Simulation summary

Within GGA-PBEsol, ReWCr10 in P-1 (+1% (001) biaxial strain) is found to have a density of states within about 0.4 eV of the Fermi level of 0.890 states/eV per atom, an energy relative to the unstrained cell of 3.834 meV/atom and a mean in-plane stress, positive in tension of 4.994 GPa.

Within HSE, LaRuIrAsP in C222 (remark: doubtful: it includes the strain energy of another functional's geometry) is found to have an energy relative to the C2221 order of 6.977 meV/atom.

TaMnGa in I4mm was studied in MACE-MPA-0 (machine-learned potential) (remark: doubtful: it relaxed to a cell whose proportions differ from the given one's by over 8%), where its shear modulus (Hill average) equals 44.91 GPa, its Young's modulus (Hill average) equals 120.6 GPa, its elastic constant C11 equals 177.7 GPa, its elastic constant C12 equals 117.4 GPa, its elastic constant C13 equals 112.9 GPa and its elastic constant C33 equals 130.7 GPa.

Within DFT-LDA, Ti4S2Se5Te in P3m1 (in the unit cell of Zr4S2Se5Te) is found to have a calculated band gap of 0.00 eV.

Within evGW0@PBEsol, orthorhombic-I ZrO2 in Pbca (-1.6% biaxial strain in the (001) plane) is found to have a calculated smallest direct gap of 5.710 eV. Measurements on unstrained ZrO2 (monoclinic, P21/c) find a smallest direct gap of 5.3 eV (electron energy loss spectroscopy).

Ag3Ni in P4/mmm was studied in PET-OMat-S (machine-learned potential), where its lowest optical phonon at the zone centre (negative if imaginary) equals 88.11 cm⁻¹.

Within PET-OMat-S (machine-learned potential), MnFeIr2Co2Pb2 in P-4m2 is found to have a shear modulus (Hill average) of 31.80 GPa, a Young's modulus (Hill average) of 88.96 GPa, an elastic constant C11 of 209.0 GPa, an elastic constant C12 of 92.90 GPa, an elastic constant C13 of 137.2 GPa and an elastic constant C33 of 162.4 GPa.

Within GGA-PBEsol, Mn2Al in P-62m is found to have a density of 6.389 g/cm³, a mean distance to the nearest neighbour of 2.461 Å, a lattice constant a of 7.012 Å, a lattice constant c of 2.506 Å and a mean distance from the Al site to its 9 nearest neighbours of 2.510 Å.